Calculations on Mo2Ga2C (space group P63/mmc) (+1.6% uniaxial strain along [0001]) with r2SCAN meta-GGA yield a calculated Eg of 0.00 eV. Measurements on unstrained Mo2Ga2C (P63/mmc) find a band gap of 0 eV (metallic, no gap).

With DFT (PBEsol), we obtain for TaAu (space group Cmme) (remark: without LO-TO splitting) a top zone-centre optical mode of 185 cm⁻¹.

With r²SCAN+D3(BJ), we obtain for beta-InSe (+2% [0001] uniaxial strain) an a-axis lattice constant of 4.013 angstrom, a c-axis lattice parameter of 17.30 angstrom, a crystallographic density Dx of 5.336 g/cm3, a mean nearest-neighbour distance of 2.644 angstrom, a minimum distance from Se to its nearest neighbors of 2.644 angstrom and a first-shell Se bond distance (max.) of 2.644 angstrom. Experiment gives unstrained InSe (hexagonal, P63/mmc) a density of 5.55 g/cm³. Experiment gives unstrained InSe (β, P63/mmc) a = 4, c = 16.62 Å (exfoliated flakes, X-ray diffraction).

With DFT (PBEsol), we obtain for BaF6Zr (space group Fm-3m) (-0.75% (110) biaxial strain) a V/N of 23.8 Å³ per atom. Measurements on unstrained BaF6Zr (Cmme) find a volume of 15.02 Å³/atom (293 K, diffraction).